the Lu2Ni2In (100) surface [P4/mbm, #127] (film 7.2 angstroms in thickness) was studied in HISS+SOC, where its calculated VBM–CBM gap equals 0.00 eV.
Mg3ScAlSiO8 [Cm, #8] was studied in SCAN+rVV10, where its calculated VBM–CBM gap equals 3.86 eV.
Within r2SCAN-L, RbAgI2 [I-4m2, #119] is found to have a calculated VBM–CBM gap of 2.56 eV.
The (110) surface of NiAu4Zn3 [P4/mmm] (8.8 Å film) was studied in HSE06 hybrid DFT, where its calculated VBM–CBM gap equals 0.00 eV.
the FeCo5 (010) surface [Cmmm, #65] (film 21.0 angstroms in thickness) was studied in DFT (PBEsol), where its calculated VBM–CBM gap equals 0.00 eV.
MnTeMoO6 [P21212, #18] was studied in HSE06 hybrid DFT (remark: not the ground state), where its calculated VBM–CBM gap equals 2.91 eV.
Within HSE06 hybrid DFT, SrCaZnP2 [Cmc21, #36] is found to have a calculated VBM–CBM gap of 1.62 eV.
Within r2SCAN meta-GGA, the HfPd2Ag (110) surface [P4/mmm, #123] (film 12.0 angstroms in thickness) is found to have a calculated VBM–CBM gap of 0.00 eV.
Cd5ZnS4Se2 [Pmm2, #25] was studied in MVS, where its calculated VBM–CBM gap equals 2.03 eV.
Within DFT-LDA, the (11-20) surface of ZnSnSbBi [R3m] (6.8 Å film) is found to have a calculated VBM–CBM gap of 0.00 eV.
A (010) film of MgSiPAs (about 8 Å thick ({110} on the underlying tetragonal axes), with Sb for the outermost As) was studied in HSE06 hybrid DFT, where its calculated VBM–CBM gap equals 1.41 eV.
Ga6PAs2Sb3 [Cm, #8] was studied in HSE06 hybrid DFT, where its calculated VBM–CBM gap equals 0.72 eV.
Ti4Nb4Mo4Co3Cu [P-43m, #215] was studied in HSE06 hybrid DFT, where its calculated VBM–CBM gap equals 0.00 eV.
The (100) surface of In3P2As [C2] (6.3 Å film) was studied in GW (G₀W₀@r2SCAN), where its calculated VBM–CBM gap equals 1.66 eV.
Within HSE06 hybrid DFT, a (010) film of NiYb (about 10 Å thick) (remark: 4f levels left out) is found to have a calculated VBM–CBM gap of 0.00 eV.
Within HSE06 hybrid DFT, Sr2MgH6 [P-3m1] is found to have a calculated VBM–CBM gap of 3.72 eV.
V3WRh8 [C2/m, #12] was studied in r2SCAN meta-GGA, where its calculated VBM–CBM gap equals 0.00 eV.
Within r2SCAN meta-GGA, the (11-20) surface of Ca2SnTe3 [P-3m1] (11.1 Å film) is found to have a calculated VBM–CBM gap of 1.03 eV.
the MgRh2Bi4 (10-11) surface [R-3m, #166] (film 11.6 angstroms in thickness) was studied in HISS, where its calculated VBM–CBM gap equals 0.00 eV.
Cs2SnZn2Te4 [C2/m, #12] was studied in r2SCAN+SOC, where its calculated VBM–CBM gap equals 0.60 eV.
Within r2SCAN meta-GGA, the AgZn4 (001) surface [C2/m, #12] (film 11.6 angstroms in thickness) is found to have a calculated VBM–CBM gap of 0.00 eV.
IrRhP4 [Pc, #7] was studied in evGW0@r2SCAN, where its calculated VBM–CBM gap equals 1.17 eV.
A (11-20) film of Ag5Al (thickness ≈ 9 Å, indexed as {110} in the underlying cubic cell, Au substituted for the outermost Ag) was studied in HSE06 hybrid DFT, where its calculated VBM–CBM gap equals 0.00 eV.
Within HSE06 hybrid DFT, the MnFe3Co2 (010) surface [Cmmm, #65] (film 17.9 angstroms in thickness) is found to have a calculated VBM–CBM gap of 0.00 eV.
Within HISS, the Ba2Cd (110) surface [I4/mmm, #139] (film 17.8 angstroms in thickness) is found to have a calculated VBM–CBM gap of 0.00 eV.
A (10-10) film of Be2Re (roughly 11 angstroms thick) was studied in HSE06 hybrid DFT, where its calculated VBM–CBM gap equals 0.00 eV.
Within HISS, a (11-20) film of LaTaSi3 (roughly 9 angstroms thick, using the ordered phase's crystallographic axes, outermost silicon atoms replaced by tin) is found to have a calculated VBM–CBM gap of 0.00 eV.
the Sc2Pt4AlSi (010) surface [Amm2, #38] (film 5.3 angstroms in thickness) was studied in DFT (PBEsol), where its calculated VBM–CBM gap equals 0.00 eV.
the Ti3GaO (110) surface [Cmcm, #63] (film 8.9 angstroms in thickness) was studied in DFT-LDA, where its calculated VBM–CBM gap equals 0.00 eV. Experimentally, bulk Ti3GaO (Cmcm) has a band gap of 0 eV (metallic, no gap).
LaCu2GaGe [P4/nmm, #129] was studied in r2SCAN meta-GGA, where its calculated VBM–CBM gap equals 0.00 eV.
the TiAg2 (10-11) surface [P6/mmm, #191] (film 6.7 angstroms in thickness) was studied in HISS, where its calculated VBM–CBM gap equals 0.00 eV.
Within HSE12, the Al2PSb (110) surface [I-42d, #122] (film 4.1 angstroms in thickness) is found to have a calculated VBM–CBM gap of 2.73 eV.